{"formula": "FrLi3S2", "sg": "P-3m1", "xc": "HSE06", "formation energy [eV/atom]": -1.09}
{"formula": "ordered Nb₀.₈Ta₀.₂C", "sg": "I4/m", "xc": "PBEsol", "elastic constant C33 [GPa]": 702.2, "elastic constant C44 [GPa]": 172.4, "Poisson's ratio (Hill average)": 0.232, "longitudinal speed of sound in a polycrystal [km/s]": 8.119, "transverse speed of sound in a polycrystal [km/s]": 4.797, "elastic Debye temperature [K]": 711.4}
{"formula": "VAu₂", "sg": "Immm", "xc": "PBEsol", "remark": "not the ground state", "Poisson's ratio (Hill average)": 0.370, "longitudinal speed of sound in a polycrystal [km/s]": 3.909, "transverse speed of sound in a polycrystal [km/s]": 1.777, "elastic Debye temperature [K]": 237.2}
{"formula": "CO2", "sg": "Pa-3", "case": "at 1 GPa", "observed": "CO2 (Pa-3) at ambient pressure: volume = 14.82 Å³/atom (150 K, diffraction)", "xc": "HSE06+D3", "volume [Å³/atom]": 13.9}
{"formula": "Fe4Pt3Ni", "sg": "I4/mmm", "xc": "vdW-DF-cx", "calculated band gap [eV]": 0.00}
{"formula": "Ta5W4Mo", "sg": "P4/mmm", "case": "-1.5% uniaxial strain along [110]", "xc": "PET-MAD-S 1.6 (machine-learned potential)", "energy relative to the unstrained cell [meV/atom]": 2.205, "uniaxial stress, positive in tension [GPa]": -2.677}
{"formula": "AuAlGeSe₄", "sg": "I4̄", "xc": "PBEsol", "volume [Å³/atom]": 24.1}
{"formula": "Rh3Pt4", "sg": "Immm", "case": "at 2 GPa", "xc": "PBEsol", "volume [Å³/atom]": 14.3}